Computed values

| Crystal | Symmetry | System | Theory | Remark | Largest local magnetic moment (spin contribution) [μB] | lab value |
|---|---|---|---|---|---|---|
| orthorhombic nickel metavanadate | Amm2, No. 38 | - | hybrid DFT (HSE06) | - | 1.736 | - |
| monoclinic LiFeSiO4 | Pc, No. 7 | - | WC | - | 3.996 | - |
| tetragonal CsK2OsO4 | I-4m2, No. 119 | - | DFT (r2SCAN) | doubtful | 0.467 | - |
| Ba2FeNbO6 | Fm-3m | - | DFT (r2SCAN) | not the ground state | 4.081 | - |
| trigonal Rb2LiCrI6 (10-10) surface | P-3m1, No. 164 | 13.6 Å film | HISS | - | 3.336 | - |
| trigonal MnSbTe | P3m1, No. 156 | nanosheet, 3 layers | HISS | - | 4.044 | - |
| olivine-type cobalt(III) phosphate | - | - | AM05+U | not the ground state | 3.219 | ordered moment 3.1 μB (for Co, neutron powder diffraction) |
| NpOSe | P4/nmm | - | PBEsol+U | - | 2.898 | - |
| monoclinic CsCr5S8 | C2/m, No. 12 | - | DFT (LDA) | not the ground state | 3.255 | - |
| hexagonal cesium nickel bromide (11-20) surface | P63/mmc, No. 194 | 7.4 Å film | DFT-PBEsol | - | 1.370 | - |
| HNiOCl | Cm | - | DFT (r2SCAN) | - | 1.624 | - |
| rhombohedral MgVN2 (11-20) surface | R-3m, No. 166 | 8.7 Å film | hybrid DFT (HSE06) | - | 1.055 | - |